tetradymite-type Sb2SeTe2, two-dimensional (2D) nanosheet, layer number N = 1
functional: r²SCAN+D4
calculated bandgap energy: 0.84 eV
expt.: bulk Sb2SeTe2 (R-3m): band gap 0.34 eV (296 K, optical transmission)

SiC (space group P-6m2), sheet, 1 layer
functional: PBE0@PBE
calculated bandgap energy: 4.02 eV
expt.: bulk SiC (α, P63mc): band gap 3.03 eV (0 K, indirect)

ordered Sn0.5Si0.25Ge0.25O2 (space group Pmmm)
functional: SCAN
remark: doubtful: the cell and its end members may not have kept one structure
ΔH_mix relative to SnGeO4 (Pmmm) and SnSiO4 (Pmmm): -1.951 meV/atom

rutile (O2Ti), (101) face, 10.0 Å thick film
functional: PBE
calculated direct gap Eg,dir: 2.151 eV
expt.: bulk O2Ti (rutile, P42/mnm): smallest direct gap 3.2 eV

PdIn (space group Pm-3m), (110) surface, 13.8 Å film
functional: PBEsol
electron work function: 4.62 eV

theta-TaN (space group P-6m2), (11-20) surface, 8.8 Å film
functional: WC
density of states within about 0.2 eV of the Fermi energy: 0.499 states/eV per atom

Fe2MnNi6Pd3 (space group Pm)
functional: PET-OMat-S (machine-learned potential)
E_form: -0.09 eV/atom

willemite-II N4Si3, Se_N, 1/16 substitution
functional: mBJ
total spin magnetic moment of the cell: 1 μB
maximum site-projected spin moment: 0.039 μB

Cu5Ni (100) surface (space group C2/m), 4.1 Å thick film
functional: MEAM (force field)
specific surface energy: 1.20 J/m2

ordered W0.5Mo0.5O3 (space group P4cc)
functional: HSE06
calculated bandgap energy: 1.89 eV

HfPtSi (space group Pnma), Ni_Pt, 1/8 substitution
functional: BLYP
calculated energy separation between the highest filled and lowest empty states: 0.000 eV

Cu3Ru (space group Pm-3m)
functional: PET-OMat-S (machine-learned potential)
volume per atom: 12.5 Å³/atom